DFT results

formula	space group	theory	result	observed
Li3Mg4Cu	P4/mmm	DFT-r2SCAN	electric field gradient (EFG) V_zz at copper nuclei 0.20 ×10²¹ V/m²; EFG asymmetry (Cu) 0.00; magnitude of e²qQ/h at the Cu site 1.04 MHz; Cu NQR frequency ν_NQR (highest line) 0.521 MHz	-
SbOF3	P42/mnm	r2SCAN+rVV10	antimony 5s occupation number per atom 0.6; occupied Sb 5s band center relative to the valence band maximum -8.25 eV; antimony 5p occupation number per atom 0.9; occupied Sb 5p band center relative to the valence band maximum -4.68 eV; oxygen 2p occupation number per atom 5.1; occupied O 2p band center relative to the valence band maximum -1.47 eV	-
Sr2Cu2Ag	Immm	DFT-r2SCAN	first-neighbor distance r(Cu–Cu) 2.59 Å; d_NN(Cu–Ag) 2.75 Å; d_NN(Sr–Cu) 3.20 Å	-
CsAu(IO3)4	C2	DFT-HSE06	theoretical lowest direct bandgap 3.72 eV; theoretical band gap with SOC 3.74 eV; theoretical minimum vertical band gap in the presence of SOC 3.76 eV	band gap 2.6 eV
Sr2Rh3ZnSn4	P-4m2	DFT-r2SCAN	width of the hyperbolic region 0.00 eV; average interband ε₂ between 800 and 2500 nm 32	-
La3Rh3Ga	Cmcm	DFT-r2SCAN	shear modulus μ 9.6 GPa; Young's modulus of elasticity 27.7 GPa; Poisson ratio (ν) 0.45; mass per unit volume 8.32 g/cm³; incompressibility K 86.1 GPa; universal elastic anisotropy index 7.1	-
BaMgAsF	P4/nmm	DFT-r2SCAN	mean atoms-in-molecules (AIM) basin volume for Ba 25.9 Å³; mean atoms-in-molecules (AIM) basin volume for Mg 6.7 Å³; mean atoms-in-molecules (AIM) basin volume for As 44.9 Å³; mean atoms-in-molecules (AIM) basin volume for F 15.4 Å³	-
Ca3In2Sn3	Cmcm	DFT-r2SCAN	mean atoms-in-molecules (AIM) basin volume for Ca 16.3 Å³; mean atoms-in-molecules (AIM) basin volume for In 31.4 Å³; mean atoms-in-molecules (AIM) basin volume for Sn 39.2 Å³	-
La2Rh4In3	Cmce	DFT-r2SCAN	average interband ε₂ between 800 and 2500 nm 42	-
PdAu	Pmma	DFT-r2SCAN	DOS at the Fermi level 0.56 per eV per atom	-
Co4Ni3	Immm	DFT-r2SCAN	DOS at the Fermi level 0.75 per eV per atom	-
CaIrF6	C2/m	DFT-r2SCAN	m*_DOS (electrons) 34 mₑ; conduction band effective density of states N_c at room temperature 4.9e+21 cm^-3; energy offset of the next same-spin conduction band 2.56 eV; effective mass of holes 19 mₑ; density-of-states mass m_d* for holes 14 mₑ; N_V (300 K) 1.3e+21 cm^-3	-
Sc6AuBi2	P-62m	DFT-r2SCAN	total spin magnetic moment with spin-orbit coupling 5.38 μB per formula unit	-
ScZrNiCu	F-43m	DFT-r2SCAN	Sc 3d contribution to N(E_F) in states per eV per Sc atom 0.58; Zr 4d contribution to N(E_F) in states per eV per Zr atom 1.18; Ni 3d contribution to N(E_F) in states per eV per Ni atom 0.48; Cu 3d contribution to N(E_F) in states per eV per Cu atom 0.13	-
Rb3LaNp2O9	P-3m1	DFT-r2SCAN	d_NN(Np–O) 2.01 Å; d_NN(La–O) 2.40 Å; d_NN(Rb–O) 3.06 Å	-
BaCrIO6	P312	DFT-r2SCAN	electric field gradient (EFG) V_zz at oxygen nuclei 13.1 ×10²¹ V/m²; EFG asymmetry (O) 0.36; magnitude of e²qQ/h at the O site 8.13 MHz; O NQR frequency ν_NQR (highest line) 2.38 MHz	-
Mg6Rh5Zn	Immm	DFT-r2SCAN	absorption cross section per particle volume (C_abs/V) for a small sphere immersed in water, 400 to 700 nm 23 μm²/μm³; absorption cross section per particle volume (C_abs/V) for a small sphere immersed in water, 700 to 1350 nm 4.9 μm²/μm³	-
GdY2Mg3Pd2Ag	Amm2	DFT-r2SCAN	net magnetization 0.00 Bohr magnetons per atom	-
lanthanum tantalate	P21/c	DFT-r2SCAN	stiffness matrix element C44 124 GPa; stiffness matrix element C55 61.0 GPa; stiffness matrix element C66 122 GPa; stiffness matrix element C15 61.7 GPa; stiffness matrix element C25 -4.0 GPa; stiffness matrix element C35 49.1 GPa	-
SrPtZn2	R-3m	DFT-r2SCAN	absorption cross section per particle volume (C_abs/V) for a small sphere immersed in water, 400 to 700 nm 29 μm²/μm³; absorption cross section per particle volume (C_abs/V) for a small sphere immersed in water, 700 to 1350 nm 4.5 μm²/μm³	-
KNaBeCl4	P21/m	r2SCAN+rVV10	CBM effective mass 0.44 mₑ	-
LiTe2F9	P-1	DFT-r2SCAN	mean net atomic charge of Li from Bader analysis 0.93 e; mean net atomic charge of Te from Bader analysis 2.80 e; mean net atomic charge of F from Bader analysis -0.72 e	-
Sr5AgO6	C2/m	DFT-r2SCAN	effective mass of holes in the [10−1] direction 0.64 mₑ; effective mass of holes in the [101] direction 39 mₑ; m_h* along b 48 mₑ	-
La3Ni2Au4	C2/m	DFT-r2SCAN	absorption cross section per particle volume (C_abs/V) for a small sphere immersed in water, 400 to 700 nm 21 μm²/μm³; absorption cross section per particle volume (C_abs/V) for a small sphere immersed in water, 700 to 1350 nm 6.2 μm²/μm³	-
Y3Te2S2	C2/m	r2SCAN+rVV10	stiffness matrix element C46 0.8 GPa	-
Mg2MnAsO6	P1	r2SCAN+U	slope of E_g versus pressure -2.4 meV/GPa; theoretical volume deformation potential of the band gap a_V 0.42 eV; theoretical derivative of the smallest direct gap with respect to ln V 0.51 eV; volume scaling exponent of the magnetic moment 0.31; incompressibility K 176 GPa	-
Ca4Ge5Si2	P2/m	DFT-r2SCAN	CIELAB lightness 74; CIELAB a* (+ red, − green) 0.00; CIELAB b* -3; CIELAB chroma C* 3	-
C29H32N4O4	I-4	r2SCAN+rVV10 shifted to the HSE06 gap	long-wavelength refractive index 1.74; clamped-ion dielectric permittivity ε(∞) 3.02; real part of the complex refractive index at 589 nm 1.79; zero-frequency electronic birefringence Δn(0) 0.087; birefringence (λ = 589 nm) 0.100; Abbe number 19	-
Ba2Pd3Cu	R-3m	DFT-r2SCAN	ε″ (interband, 0.5 eV) 18; ε″ (interband, 0.75 eV) 13; ε″ (interband, 1 eV) 25; ε″ (interband, 1.25 eV) 22; ε″ (interband, 1.5 eV) 16; ε″ (interband, 2 eV) 18	-
C12H32CaO19	C2	r2SCAN+rVV10	d_NN(H–O) 0.97 Å; d_NN(H–C) 1.09 Å; d_NN(C–O) 1.26 Å; d_NN(Ca–O) 2.35 Å	-
CoGaGe	P4/nmm	DFT-r2SCAN	ΔH_f -0.14 eV per atom	-
SrGe2As2	R-3m	DFT-HSE06	theoretical band gap E_g 0.11 eV	-